Simulation summary

Task: estimate the WC result for AlGaO₃ in Pm-3m.
Answer: calculated bandgap energy 0.00 eV
Experimentally, AlGaO3 (alloy, R-3c) has a band gap of 6.45 eV (film, XPS energy-loss onset).

Q: What does GGA-PBEsol give for BaAg5 in P6/mmm?
A: The calculated bandgap energy is 0.00 eV.